Computed values

formula; space group; case; theory; remark; result; experiment
LaYAl2O6; P4/mmm, no. 123; -; HSE06@PBE; -; calculated bandgap energy 4.92 eV; -
alpha-quartz SiO2; -; -; PBEsol+D3(BJ); -; calculated direct gap Eg,dir 6.113 eV; SiO2 (P42/mnm): optical gap 8.75 eV (single crystal, 290 K, optical absorption threshold)
ordered Ba3Si0.5Ge0.5O5; I-42m, no. 121; -; DFT-LDA; doubtful: it includes the strain energy of another functional's geometry; ΔH_mix relative to Ba3GeO5 (I4/mcm) and Ba3SiO5 (I4/mcm) 2.349 meV/atom; -
paraelectric SbSI; Pnma, no. 62; neutral antimony on the sulfur site, 24-atom cell, from the pure elements; PET-OMat-S+D3(BJ) (machine-learned potential); -; ΔEf 1.58 eV; -